crystal & symmetry & theory & estimated energy of Ce³⁺'s lowest 4f-5d absorption [eV] \\
\hline
LuYF6 & P-6 & PBEsol ΔSCF, scaled to measurement & 5.27 \\